Simulation summary

According to mTASK, Nb substituting for Ni in 2H-BaNiO3 in P63/mmc (1 in 6) has a calculated largest E$_{g}$ near the Fermi energy of 1.511 eV and a calculated HOMO-LUMO gap of 0.000 eV.
In the lab, undoped ScNbO4 (monoclinic wolframite-type, P2/c) shows a band gap of 4.8 eV (powder, UV-vis diffuse reflectance). According to HISS, a Re-on-Nb substitution in wolframite-type ScNbO$_{4}$ in P2/c, #13 (12.5% Re) (remark: doubtful) has a calculated largest E$_{g}$ near the Fermi energy of 2.790 eV.
At the HSE level, a neutral Se interstitial in MgCdZn2Se4 in Pmm2 (32-atom cell) shows a calculated largest E$_{g}$ near the Fermi energy of 2.193 eV and a calculated HOMO-LUMO gap of 2.193 eV.
According to optB86b-vdW, a neutral Sc vacancy in CaSc2SiN4 in Cmcm (48-atom cell) (remark: doubtful: the moment doesn't fit the electron count, so bands are partly filled on this k-mesh) has a calculated largest E$_{g}$ near the Fermi energy of 1.067 eV and a calculated HOMO-LUMO gap of 0.000 eV.
At the DD-r2SCANH level, TlNiGaF$_{6}$ in P312, #149 shows a calculated largest E$_{g}$ near the Fermi energy of 8.278 eV, a calculated HOMO-LUMO gap of 8.278 eV and a maximum site-projected spin moment of 1.852 μ_B.
At the SCAN level, LiYPo$_{2}$ in R$\bar{3}$m, #166 shows a calculated largest E$_{g}$ near the Fermi energy of 1.066 eV and a calculated HOMO-LUMO gap of 1.066 eV.
At the GGA-PBEsol level, a neutral O interstitial in In2GaBAs4 in Pmm2 (32-atom cell) shows a calculated largest E$_{g}$ near the Fermi energy of 0.233 eV and a calculated HOMO-LUMO gap of 0.233 eV.
According to GW (G₀W₀@r2SCAN), a neutral O vacancy (next to 1 Ag, 1 Pd and 2 Sc) in Sc3PdAg3O8 in C2/m (30-atom cell) has a calculated largest E$_{g}$ near the Fermi energy of 2.097 eV and a calculated HOMO-LUMO gap of 2.097 eV.
Measurements on undoped BaMoO4 (scheelite, I41/a) find an optical gap of 4.5 eV (powder, ball-milled 5 h at 500 rpm, crystallite size 24 nm, UV-Vis absorption). According to r²SCAN, an As-on-Mo substitution in BaMoO$_{4}$ in C2/c, #15 (1 in 4) has a calculated largest E$_{g}$ near the Fermi energy of 4.041 eV and a calculated HOMO-LUMO gap of 0.106 eV.
In experiments on TiO2 (Pbcn), the optical gap is 3.18 eV (nanostructure, roughly, taken as an indirect gap, at an unstated temperature, by EELS and diffuse reflectance, on a nanocrystalline powder). At the DD-r2SCANH level, a Ba-on-Ti substitution in TiO$_{2}$-II (1 in 16) shows a calculated largest E$_{g}$ near the Fermi energy of 3.715 eV and a calculated HOMO-LUMO gap of 3.715 eV.
At the HSE level, a vanadium-on-Bi substitution in rhombohedral BiAlO$_{3}$ in R3c, #161 (1 in 8) (remark: doubtful) shows a calculated largest E$_{g}$ near the Fermi energy of 3.073 eV.
At the r²SCAN level, P substituting for Se (site 2 of 3) in Ba2Se3S in P1 (1 in 18) shows a calculated largest E$_{g}$ near the Fermi energy of 0.726 eV and a calculated HOMO-LUMO gap of 0.726 eV.
In the lab, MgO (Fm-3m) shows a band gap of 7.83 eV. At the DD-PBE0 level, MgO in Fm-3m shows a calculated largest E$_{g}$ near the Fermi energy of 8.000 eV and a calculated HOMO-LUMO gap of 8.000 eV.
At the HSE level, an Al-on-In substitution (site 1 of 2) in monoclinic InVO$_{4}$ in C2/m, #12 (1 in 4) shows a calculated largest E$_{g}$ near the Fermi energy of 4.605 eV and a calculated HOMO-LUMO gap of 4.605 eV.
At the SCAN level, Al4NP2As in Pmm2 shows a calculated largest E$_{g}$ near the Fermi energy of 1.156 eV and a calculated HOMO-LUMO gap of 1.156 eV.
Measurements on undoped Ba3V2O8 (rhombohedral, R-3m) find an optical gap of 4.0 eV (fundamental absorption boundary, optical absorption). At the LDA level, a Hf-on-vanadium substitution in Ba$_{3}$V$_{2}$O$_{8}$ in R$\bar{3}$m, #166 (1 in 4) shows a calculated largest E$_{g}$ near the Fermi energy of 3.356 eV and a calculated HOMO-LUMO gap of 0.085 eV.